1. Pr2GeAs (Cmcm): r2SCAN bulk modulus B0 71 GPa
2. ScGa (Pm-3m): r2SCAN bulk modulus B0 83 GPa
3. WC-type niobium mononitride (P-6m2): r²SCAN+rVV10 bulk modulus B0 338 GPa [experiment: NbN (hexagonal epsilon-NbN, P63/mmc): bulk modulus 373.3 GPa (ceramic, 300 K, ultrasonic interferometry)]
4. Zr4Re3 (P6/mmm): r2SCAN bulk modulus B0 183 GPa
5. ZrCo2Si2 (I4/mmm): PBEsol bulk modulus B0 201 GPa
6. Tb2PtZn (P21/m): r2SCAN bulk modulus B0 81 GPa
7. Sr2Rh3Ga9 (C2/c): r2SCAN bulk modulus B0 99 GPa
8. scheelite-type CaMoO4 (I41/a): r²SCAN+rVV10 bulk modulus B0 90 GPa [experiment: bulk modulus 81.92 GPa (293 K, adiabatic, Hill average from single-crystal elastic constants)]
9. RhSnS (P21/c): r²SCAN+rVV10 bulk modulus B0 131 GPa
10. monoclinic InVO4 (C2/m): PBEsol bulk modulus B0 124 GPa [experiment: InVO4 (CrVO4-type, Cmcm): bulk modulus 69 GPa]
11. Y3Fe2Ge7 (C2/m): r2SCAN bulk modulus B0 86 GPa
12. CeMoN2 (Pnma): r2SCAN bulk modulus B0 232 GPa
13. Ta2VOs (Fm-3m): r2SCAN bulk modulus B0 251 GPa
14. Mg3Ti9O20 (Cm): PBEsol bulk modulus B0 174 GPa
15. Ga2SeS2 (I41md): r²SCAN+rVV10 bulk modulus B0 33 GPa
16. CdZnPb2As4 (I-4): r²SCAN+rVV10 bulk modulus B0 55 GPa
17. zinc hexafluorozirconate (R-3): r2SCAN bulk modulus B0 12 GPa
18. ZrTi2Co (Cmcm): r2SCAN bulk modulus B0 126 GPa
19. Ag2ZrTeO6 (R-3): r2SCAN bulk modulus B0 177 GPa
20. TiGeSi (Cmcm): r2SCAN bulk modulus B0 124 GPa
21. YSeCl (Pmmn): r2SCAN bulk modulus B0 21 GPa
22. Co2Al3 (I4/mmm): r2SCAN bulk modulus B0 161 GPa
23. YAgSn (P63mc): r2SCAN bulk modulus B0 78 GPa
24. ScTi3N4 (C2/m): r2SCAN bulk modulus B0 272 GPa
25. BYF (C2/m): r2SCAN bulk modulus B0 89 GPa
26. CdSiP2 (I-42d): r2SCAN bulk modulus B0 83 GPa [experiment: bulk modulus 97 GPa (chalcopyrite)]
27. potassium tritelluride (Pnma): r²SCAN+rVV10 bulk modulus B0 18 GPa
28. Pb4SeS3 (R-3m): r²SCAN+rVV10 bulk modulus B0 59 GPa
29. CoHg8As7P8 (P1): r²SCAN+rVV10 bulk modulus B0 34 GPa
30. NiGeTeO6 (P42nm): r²SCAN+U+rVV10 bulk modulus B0 218 GPa
31. Ca2Ga3Si (Pmm2): r²SCAN+rVV10 bulk modulus B0 60 GPa
32. Sc3Al (P63/mmc): PBEsol bulk modulus B0 68 GPa